HfWCSi [R3m]
functional: PET-MAD-S 1.6 (machine-learned potential)
remark: without LO-TO splitting
highest optical phonon frequency at Γ: 626 cm⁻¹

orthorhombic HfZrTi2O8 [Pmm2, orthorhombic], [001] axis strained uniaxially by +3.6%
functional: HSE06+D3(BJ)-ATM
calculated direct gap Eg,dir: 3.840 eV

V2Se3Te, sheet, on the lattice of Mo2Se3Te
functional: HSE06
remark: doubtful: the run may have ended in a false, metastable or unconverged electronic or spin state
E_vac − E_VBM: 5.25 eV

orthorhombic MoCr3 [Cmmm, orthorhombic], [010] axis strained uniaxially by +2%
functional: PBE
calculated energy gap: 0.00 eV

PdAu4Cu3Sn4 [C2/m], -0.8% uniaxial strain along [010]
functional: PET-OMAD-S (machine-learned potential)
strain energy per atom: 0.337 meV atom⁻¹
uniaxial stress σ (positive in tension): -0.731 GPa

orthorhombic Hf3TaSi8 [C222, orthorhombic], same cell size and shape as Ti3TaSi8
functional: r2SCAN
mean distance to the closest neighbouring atom: 2.517 Å
average of the 10 shortest interatomic distances from the Hf site: 2.687 Å

Ti3Ta3Al2C4 [P3m1]
functional: PBEsol
formation enthalpy: -0.78 eV atom⁻¹

GaAlP2 [P-4m2]
functional: PBEsol
average volume per atom: 20.6 Å³/atom

rhombohedral CoAl [R-3m, rhombohedral], [11-20] axis strained uniaxially by +1.5%
functional: LAK
density of electronic states g(E) within roughly 0.2 eV on either side of the Fermi level: 0.501 states/eV per atom
average vF: 4.680 10⁵ m/s
DOS spin polarization near EF: -43.15 %
largest atomic spin magnetic moment: 1.570 μ_B

tetragonal PbSrZr2O6 [P4mm, tetragonal]
functional: SevenNet-0 (machine-learned potential)
lowest zone-center optical phonon frequency (negative if imaginary): -69.47 cm⁻¹

Ruddlesden–Popper Li2La2Ti3O10, under 4 GPa
functional: PBEsol
me*: 0.58 m₀

monoclinic GeSi2N4 [Cc, monoclinic], biaxial ε∥ = -1%, (001) plane
functional: PET-OMAD-S (machine-learned potential)
strain energy per atom: 3.195 meV atom⁻¹
average of the two in-plane principal stresses (tension taken as positive): -5.134 GPa

WSeTe, two-dimensional crystal, both in-plane lattice constants changed by +1%
functional: PBEsol
remark: doubtful
E_vac − E_VBM: 5.37 eV

trigonal TiTa [P3m1, trigonal], under 1.5 GPa
functional: PBEsol
average volume per atom: 17.3 Å³/atom

CdPbO2, sheet, -2% biaxial strain in its plane
functional: MS2
remark: doubtful
E_vac − E_VBM: 4.05 eV

trigonal MgZnSSe [P3m1, trigonal]
functional: PBEsol
average volume per atom: 22.5 Å³/atom

hexagonal LaB2 [P6/mmm, hexagonal]
functional: r2SCAN
remark: without LO-TO splitting
highest optical phonon frequency at Γ: 603 cm⁻¹

Ba3Ti2SnO9 [Amm2]
functional: rigid-ion Morse (force field)
remark: doubtful
modulus of rigidity (Hill average): 89.34 GPa
E_VRH: 225.9 GPa
Poisson's ratio νH in the Hill approximation: 0.264
polycrystalline longitudinal sound velocity: 6.573 km/s
shear sound speed (polycrystalline): 3.721 km/s
Debye temperature from elastic constants: 521.0 K

fluorite-type CoSi2 [Fm-3m, cubic]
functional: r2SCAN
average volume per atom: 12.6 Å³/atom
lab value: volume = 12.87 Å³/atom (diffraction)

w-BN [P6_3mc, hexagonal]
functional: PBE+D3(BJ)-ATM
average volume per atom: 5.9 Å³/atom
lab value: BN (F-43m): volume = 5.91 Å³/atom (diffraction)

FeCo3B4 [Cm]
functional: MACE-MPA-0 (machine-learned potential)
lowest zone-center optical phonon frequency (negative if imaginary): 121.1 cm⁻¹

YAlGe [I41md], on the lattice of LaAlGe
functional: PBE
calculated energy gap: 0.00 eV

BNO4 [P3121]
functional: PBE
calculated energy gap: 5.06 eV

trigonal LaBiSc2O6 [P3m1, trigonal], under 5 GPa
functional: PBE
average volume per atom: 13.4 Å³/atom